LiMnF$_3$ (lithium manganese fluoride) in Pm$\bar{3}$m, cubic by r2SCAN+U => volume 9.4 Å³ per atom
Lu2MgSe4 in Fd-3m by r2SCAN+rVV10 => volume 26.5 Å³ per atom
intermetallic VAuAl in P6$_3$/mmc, hexagonal by DFT-r2SCAN => volume 15.8 Å³ per atom
C15 LaOs$_2$ in Fd$\bar{3}$m, cubic by DFT-r2SCAN => volume 19.2 Å³ per atom; vs experiment: volume = 19.29 Å³/atom (diffraction)
LiTiMnH$_6$ (lithium titanium manganese hydride) in F$\bar{4}$3m, cubic by DFT-PBEsol => volume 6.1 Å³ per atom
RbAgO$_2$ (rubidium silver oxide) in Cmcm, orthorhombic by DFT-PBE => volume 22.6 Å³ per atom
Fe$_4$B$_6$O$_{13}$ in I$\bar{4}$2m, tetragonal by r2SCAN+U => volume 9.3 Å³ per atom
Hf$_2$SiTe$_2$ in R$\bar{3}$m, rhombohedral by DFT-r2SCAN => volume 26.0 Å³ per atom
zavaritskite (BiOF) by r2SCAN+D4 => volume 14.4 Å³ per atom; vs experiment: volume = 14.66 Å³/atom (diffraction)
zincblende AgF by DFT-r2SCAN => volume 19.1 Å³ per atom; vs experiment: AgF (Fm-3m): volume = 14.89 Å³/atom (diffraction)
TiTa5Sn2 in P-4m2 by DFT-PBE => volume 18.7 Å³ per atom
Rb2Pt in P63/mmc by DFT-r2SCAN => volume 33.7 Å³ per atom
PrScO$_3$ (praseodymium scandium oxide) in Cmcm, orthorhombic by DFT-r2SCAN => volume 12.9 Å³ per atom; vs experiment: PrScO3 (Pnma): volume = 13.01 Å³/atom (298 K, diffraction)
Ni$_3$Fe$_2$Te$_2$O$_{12}$ in R3, rhombohedral by DFT-r2SCAN => volume 10.5 Å³ per atom
Gd2Rh3Ir in R-3m by DFT-r2SCAN => volume 17.8 Å³ per atom
LiTbCu$_2$P$_2$ (lithium terbium copper phosphide) in P$\bar{3}$m1, trigonal by DFT-r2SCAN => volume 15.0 Å³ per atom